Simulation summary

[PET-OMat-S (machine-learned potential)] Rh2O3(II)-type In2O3, -1.5% biaxial strain in the (010) plane (remark: without LO-TO splitting): highest zone-center phonon = 595 cm⁻¹; vs observed: unstrained In2O3 (cubic bixbyite, Ia-3): highest zone-centre phonon = 636.2 cm⁻¹ (single crystal, 10 K, Raman spectroscopy)
[DFT-LDA] phase III KNO3: hole mass (harmonic mean over directions) = 2.830 m_e
[r2SCAN+rVV10] Mn2Fe2HfZrSi4 [C222], +1.8% shear strain between [010] and [001]: density of states within about 0.2 eV of the Fermi level = 0.406 states/eV per atom, spin polarisation near the Fermi level = 25.63 %, largest spin moment on one atom = 2.729 μB
[DFT-LDA] ordered Ba3Si0.5Ge0.5O [Imm2], at 2 GPa: volume = 27.5 Å³ per atom
[DFT (PBEsol)] RhSc3Zn2 [P4/mmm], on the lattice of Y3RhZn2: density of states within about 0.2 eV of the Fermi level = 0.830 states/eV per atom
[DFT-LDA] YVO4 [P4/nbm]: volume = 11.1 Å³ per atom; vs observed: YVO4 (I41/amd): volume = 13.28 Å³/atom (diffraction)
[DFT (PBEsol)] K3H3BrCl2I3 [P1]: density = 2.479 g/cm³, mean distance to the nearest neighbour = 2.073 Å, lattice constant a = 6.686 Å, lattice constant c = 8.673 Å, mean distance from Cl to its nearest neighbour = 1.384 Å, mean distance from Br to its nearest neighbour = 1.552 Å
[GW (G0W0@r2SCAN)] SrAg2Se2 [P-3m1]: calculated smallest direct gap = 1.527 eV
[PET-OMat-S (machine-learned potential)] BaMg2S3 [P-3m1]: lowest optical phonon at the zone centre (negative if imaginary) = 80.98 cm⁻¹
[PET-MAD-S 1.6 (machine-learned potential)] ordered InP0.2As0.4Sb0.4 [Imm2]: shear modulus (Hill average) = 23.31 GPa, Young's modulus (Hill average) = 60.72 GPa, Poisson's ratio (Hill average) = 0.303, Vickers hardness (empirical estimate) = 3.519 GPa, longitudinal speed of sound in a polycrystal = 3.876 km/s, transverse speed of sound in a polycrystal = 2.062 km/s
[DFT (r2SCAN)] KIBr2 [P63/mmc] (remark: without LO-TO splitting): highest zone-center phonon = 204 cm⁻¹
[DFT (r2SCAN)] CsLuS2O8 [P-3m1] (remark: doubtful: two programs disagree under PBEsol): lowest optical phonon at the zone centre (negative if imaginary) = -64.99 cm⁻¹
[hybrid DFT (HSE06)] AlO6ScW [P-31c]: volume = 10.4 Å³ per atom
[LDA (VWN)] B6Nb2W [R-3m]: density of states within about 0.2 eV of the Fermi level = 0.411 states/eV per atom
[DFT (r2SCAN)] ordered Hg0.25Zn0.25Cd0.5S0.25Se0.75 [Cm]: volume = 26.5 Å³ per atom
[hybrid DFT (HSE06)] NaCuGaBO4 [I-4]: formation energy = -1.77 eV per atom